Calculated properties

monoclinic Ni$_7$PdGe$_7$Si in Pm, monoclinic, +1.6% biaxial strain in the (001) plane / MS2 / DOS near E$_F$ (about ±0.4 eV) 0.320 states/eV per atom
tetragonal Al$_2$TiLa$_3$O$_9$ in P4/mmm, tetragonal, +2% biaxial strain in the (001) plane / DFT (PBEsol) / DOS near E$_F$ (about ±0.4 eV) 0.205 states/eV per atom / electron spin polarization in an energy window around E$_F$ 29.30 % / highest spin magnetic moment among all atomic sites 0.395 μ_B / strain energy 9.233 meV/atom / mean biaxial stress (tension positive) 6.683 GPa
SrCaSb4O12 in P-31m / r2SCAN meta-GGA (remark: doubtful: it includes the strain energy of another functional's geometry) / E$_{form}$ -2.14 eV atom⁻¹
alpha-BeSO$_4$, at 8 GPa / DFT (PBE) / unit-cell edge length a 4.195 Å / unit cell dimension c 6.956 Å / mass density 2.851 g/cm3 / average nearest-neighbor distance 1.499 Å / shortest S nearest-neighbour distance 1.478 Å / distance from sulfur to the furthest atom in its first coordination sphere 1.478 Å [lab value: BeSO4 (tetragonal, I-4) at ambient pressure: a = 4.493, c = 6.894 Å; BeSO4 (α, tetragonal, I-4) at ambient pressure: density = 2.44 g/cm³]
Hf3TiO8 in P-42m, on the lattice of Hf3ZrO8 / B3LYP / theoretical energy band gap 5.24 eV
2H-AlN, +2% uniaxial strain along [11-20] / DFT (PBE) / hole eff. mass (directional harmonic avg.) 0.691 m_e
monoclinic ZnMnO$_2$ in Cm, monoclinic / DFT (PBE) / magnetic moment per atom 0.00 Bohr magnetons per atom
NaGdGa6 in P4/mmm, -3% biaxial strain in the (110) plane / DFT (PBE) / theoretical energy band gap 0.00 eV
PtF2 in P42/mnm / DFT (PBEsol) / volume 13.8 Å³ per atom
monoclinic SiO$_2$ in Cc, monoclinic / DFT (PBE) / theoretical energy band gap 5.54 eV [lab value: SiO2 (amorphous, fused silica): band gap = 9.0 eV (298 K)]
rock-salt LiCl in Fm-3m / DFT (PBE) (remark: without LO-TO splitting) / highest phonon wavenumber at q = 0 (without LO–TO splitting) 168 cm-1 [lab value: LiCl (Fm-3m): highest zone-centre phonon = 201 cm⁻¹ (film, far-infrared transmission)]
wurtzite AlAs in P63mc, on the lattice of GaAs / r2SCAN meta-GGA / theoretical energy band gap 2.13 eV [lab value: unstrained AlAs (zincblende, F-43m): band gap = 2.15 eV (300 K, indirect)]
ZrSi2N4 in R3m, +1.2% biaxial strain in the (0001) plane / DFT (PBEsol) (remark: without LO-TO splitting) / highest phonon wavenumber at q = 0 (without LO–TO splitting) 907 cm-1
Pt6GeSi2 in P-6, +1.5% biaxial strain in the (0001) plane / rSCAN / theoretical energy band gap 0.00 eV
tetragonal ordered In$_{0.5}$Al$_{0.5}$N in P$\bar{4}$m2, tetragonal / r2SCAN meta-GGA / theoretical energy band gap 1.55 eV [lab value: In0.5Al0.5N (alloy, wurtzite, P63mc): optical gap = 2.56 eV (film, sputtered on sapphire, degenerate n-type 10^20-10^21 cm-3, Burstein-Moss shifted)]
BiSbSe$_3$, isolated sheet / WC (remark: doubtful: it includes the strain energy of another functional's geometry) / E$_{form}$ -0.29 eV atom⁻¹